Calculated properties

Crystal, Space group, Case, Functional, Remark, Result, lab value
Nb2WCN2, P3m1, "(11-20) surface, 5.9 Å film", GGA-PBE, -, average nearest-neighbor distance 2.100 Å; film thickness (nucleus to nucleus) 4.338 Å; shortest interatomic distance d_min 2.014 Å, -
ordered Zr0.5Ti0.5N, "R-3m, #166", "neutral N vacancy (V_{N}), 28-atom cell, from the pure elements", r2SCAN meta-GGA, -, ΔE_f 3.3 eV, -
CaF2Na2O, "P4/mmm, #123", "neutral Ca vacancy (V_{Ca}), 24-atom cell", GGA-PBEsol, -, maximum local spin moment 0.317 μ_B, -
tetragonal lanthanum carbide, "I4/mmm, #139", "N-for-C substitution (N_{C}), 1 in 16", r2SCAN meta-GGA, -, density of states within about 0.4 eV of the Fermi energy 0.325 states/eV per atom, -
Si6VW2(001) slab, "Fmmm, #69", 13.6 Å film, GGA-PBE, -, average nearest-neighbor distance 2.543 Å; film thickness (nucleus to nucleus) 11.40 Å; shortest interatomic distance d_min 2.496 Å, -
BGaNP, "Pmn21, #31", "Mn-for-B substitution (Mn_{B}), 1 in 8", r2SCAN meta-GGA, -, cell spin magnetic moment 4 μ_B, -
Al2In3GaTe2Se4, -, sheet, HSE06@PBE, doubtful, electron affinity 3.8 eV, -
CSiSn2(11-20) slab, "R3m, #160", 7.7 Å film, PET-OMat-S (machine-learned potential), -, surface energy per unit area 0.5 J m-2, -
ordered SnS0.5Se1.5, "Pm, #6", -, PBE+D3(BJ), -, computed E_g^dir 0.715 eV, -
barium aluminum tantalate (Ba2AlTaO6), "P4/mmm, #123", -, GGA-PBEsol, -, unit-cell parameter a 4.001 Å; unit cell dimension c 8.014 Å, -
BSi2Ti6, "P-62m, #189", -, GGA-PBE, -, mean atomic volume 15 A^3/atom, volume 14.86 Å³/atom (diffraction)
MnPdTe2, P-3m1, -, CHGNet 0.3.0 (machine-learned potential), -, mean atomic volume 22 A^3/atom, -
alpha-Ga4GeO8, -, -, GGA-PBEsol, -, computed largest E_g near the Fermi energy 1.863 eV; computed energy of the lowest unoccupied state relative to the highest occupied state 1.863 eV, -
Ge2S3Sc2Se2, "P3m1, #156", -, DFT-LDA, -, mean atomic volume 20 A^3/atom, -
Cu2NiSn(001) slab, "Cmcm, #63", 4.3 Å film, GGA-PBE, -, average nearest-neighbor distance 2.534 Å; film thickness (nucleus to nucleus) 2.757 Å; shortest interatomic distance d_min 2.503 Å, -
SnSiO4, I-4, "(100) surface, 13.1 Å film", r2SCAN meta-GGA, -, valence band maximum below the vacuum level 8.3 eV, -
elemental tin (Sn), "Fm-3m, #225", "(110) face, 8.5 Å film", BLYP, -, density of states within about 0.2 eV of the Fermi energy 0.659 states/eV per atom, -
fluorite-type In2Pt(110) slab, -, 4.5 Å film, GGA-PBEsol, -, density of states within about 0.2 eV of the Fermi energy 0.489 states/eV per atom, -
GaGeTe, -, sheet, HSE03, -, electron affinity 3.7 eV, -
MgMnO3 ilmenite, -, "Sn-for-Mg substitution (Sn_{Mg}), 1 in 8", PBE+U, -, cell spin magnetic moment 2 μ_B; maximum local spin moment 3.634 μ_B, -
SSb4Se2Te3, "Cm, #8", "2D sheet, 3 layers", DFT-LDA, doubtful, valence band maximum below the vacuum level 5.4 eV, -
AuGaAl, -, "(110) film, about 11 Å thick, with In for the outermost Al", GGA-PBEsol, -, average nearest-neighbor distance 2.572 Å; out-of-plane distance between the outermost atoms 9.193 Å; substituent–host nearest-neighbor distance in the film 2.692 Å, -
Al3CoCu2, "P4/mmm, #123", "neutral Co-on-Al antisite (Co_{Al}) (next to 6 Al and 8 Cu), 24-atom cell", DFT-LDA, -, density of states within about 0.4 eV of the Fermi energy 0.431 states/eV per atom; spin polarization near E_F -2.81 %; cell spin magnetic moment 1.66 μ_B; maximum local spin moment 0.427 μ_B, -
Mo3SSe5, "Cm, #8", -, DFT-LDA, -, heat of formation -0.8 eV per atom, -
Al3Ru2, -, "film with its surfaces parallel to the (001) planes, about 7 Å thick", GGA-PBEsol, -, WF 3.4 eV, -
Ge2Hf3(100) slab, "P4/mbm, #127", 3.6 Å film, GGA-PBE, doubtful: it includes the strain energy of another functional's geometry, surface energy per unit area 2.2 J m-2, -
LiNO2, "Imm2, #44", -, GGA-PBE, -, mean atomic volume 11 A^3/atom, -
S5SeW3, -, "neutral W vacancy (V_{W}) (next to 4 S and 2 Se) in a sheet, 27-atom cell", GGA-PBE, "doubtful: the moment doesn't fit the electron count, so bands are partly filled on this k-mesh", cell spin magnetic moment 1.556 μ_B; maximum local spin moment 0.178 μ_B, -
Hf2S4Te2Zr, -, "neutral Te-on-Hf antisite (Te_{Hf}) in a sheet, 36-atom cell", GGA-PBE, -, valence band maximum below the vacuum level 5.6 eV, -
CoNi, "P-6m2, #187", "Au-for-Co substitution (Au_{Co}), 1 in 18", MACE-MPA-0 (machine-learned potential), -, energy of substitution 0.9 eV, -
ordered Sn0.25Si0.75, "R3m, #160", -, DFT-LDA, doubtful: it includes the strain energy of another functional's geometry, heat of formation 0.1 eV per atom, -
titanium(III) bromide (TiBr3), -, 2D sheet, GGA-PBEsol, -, unit-cell parameter a 6.253 Å; out-of-plane distance between the outermost atoms 2.986 Å, -